crystal	space group	functional	result	experimental value
La2SeS	R-3m	r2SCAN meta-GGA	shear modulus 39 GPa; elastic modulus (E) 99 GPa	-
trigonal Bi14SnTcAs8S12	P3m1, #156	r2SCAN+rVV10	formation energy -0.19 eV/atom	-
triclinic SrSn3Nb8O24	P1, #1	r2SCAN meta-GGA	crystallographic density Dx 5.56 g/cm3; signed distance to the hull of all other phases (positive above) 8 meV atom⁻¹; cohesive energy 6.36 eV/atom	-
Ca2BiBr	I41/amd	r2SCAN+rVV10	shear modulus 19 GPa; elastic modulus (E) 48 GPa	-
monoclinic Gd2TiO5	P21/c, #14	HSE06, of the electrons alone, at long wavelengths	linear birefringence 0.114; refraction index 1.945	-
tetragonal Y2Zr3C2N3	I4/mmm, #139	r2SCAN meta-GGA	crystallographic density Dx 6.38 g/cm3; signed distance to the hull of all other phases (positive above) 55 meV atom⁻¹; cohesive energy 7.04 eV/atom; N(EF) 0.15 per eV per atom	-
InGaN2	P-4m2	HSE06 hybrid DFT	calculated minimum direct band gap 1.03 eV; calculated energy gap including spin-orbit interaction 1.03 eV; crystallographic density Dx 6.63 g/cm3; signed distance to the hull of all other phases (positive above) 96 meV atom⁻¹	In0.5Ga0.5N (alloy, wurtzite, P63mc): band gap 1.75 eV (film, 295 K, optical absorption)
hexagonal K5PS	P63/mmc, #194	r2SCAN+rVV10	magnetization M 0.00 Bohr magnetons per atom	-
(100)-oriented orthorhombic SrCaSiO4 surface	Pnma, #62	r2SCAN meta-GGA	E_vac − E_VBM 3.91 eV	-
(150)-oriented orthorhombic Ti2GaN surface	Cmcm, #63	r2SCAN meta-GGA	work function Φ 3.68 eV	-
Lu2O2Se	I4/mmm	HSE06 hybrid DFT	calculated band gap 2.66 eV	-
monoclinic RuMo8S15	Cm, #8	r2SCAN+rVV10	magnetization M 0.00 Bohr magnetons per atom	-
PdAuBi3	Pm	r2SCAN+rVV10	formation energy -0.09 eV/atom	-
(111)-oriented tetragonal Cu2NiAl surface	P4/mmm, #123	r2SCAN meta-GGA	r2SCAN-calculated energy of nondissociative adsorption of H2 -0.21 eV	-
trigonal KAc2O2N	P-3m1, #164	PBE0	formation energy -2.14 eV/atom	-
(001)-oriented tetragonal BaIr2B2 surface	I4/mmm, #139	r2SCAN meta-GGA	specific surface energy 0.89 J/m^2	-
CsK2Sb	Fm-3m	HSE06+D3	calculated band gap 2.03 eV	band gap 1.0 eV (cubic, p-type photocathode)
tetragonal ordered SiTe1.25Se0.75	I-4c2, #120	r2SCAN meta-GGA	magnetization M 0.00 Bohr magnetons per atom	-
rhombohedral Li8InO6	R-3, #148	r2SCAN meta-GGA	average volume per atom 8.9 Å³/atom	-
rhombohedral CoNi2Pt2	R-3m, #166	r2SCAN meta-GGA	crystallographic density Dx 14.65 g/cm3; signed distance to the hull of all other phases (positive above) 151 meV atom⁻¹; cohesive energy 5.05 eV/atom; N(EF) 1.09 per eV per atom	-
monoclinic TiV5C6	C2/m, #12	r2SCAN meta-GGA	shear modulus 221 GPa; elastic modulus (E) 535 GPa	-
YTi6S13Cl	R3	HSE06+D3	calculated band gap 1.23 eV	-
Sc4TaC4Br	P63/mmc	r2SCAN meta-GGA	crystallographic density Dx 5.83 g/cm3; signed distance to the hull of all other phases (positive above) 42 meV atom⁻¹; cohesive energy 6.51 eV/atom; N(EF) 0.15 per eV per atom	-
cubic KNaHgTe	F-43m, #216	G₀W₀@r2SCAN (with r2SCAN's spin-orbit coupling added)	minimum vertical band gap from one-shot GW with spin-orbit coupling 2.25 eV; calculated Eg,dir − Eg (G0W0+SOC) 0.00 eV	-